Simulation summary

formula; space group; case; functional; theoretical band gap [eV]; measured
cadmium metastannate (CdSnO3); Pnma; +2.25% strain along the [010] axis, no transverse cell relaxation; HSE06@PBE; 2.30; unstrained CdSnO3 (Pnma): optical gap 3.0 eV (at an unstated temperature)
WMo3O12; Pm; -1% strain applied along the [100] axis; HSE06; 2.36; -
GaAlN2; P3m1; -; PBE+D3(BJ); 2.83; -
CsCl-type MgAu; -; -; r²SCAN+D3(BJ); 0.00; -
fluorite titanium dioxide; -; -; LDA+SOC; 1.04; TiO2 (phase not stated): band gap 3.0 eV (298 K)
InSbSTe2; -; two-dimensional (2D) nanosheet; HSE03; 0.82; -
CoTi2O4; Fd-3m; -; MS2; 0.00; -
WTiS2Te2; P3m1; -; r²SCAN+rVV10; 0.00; -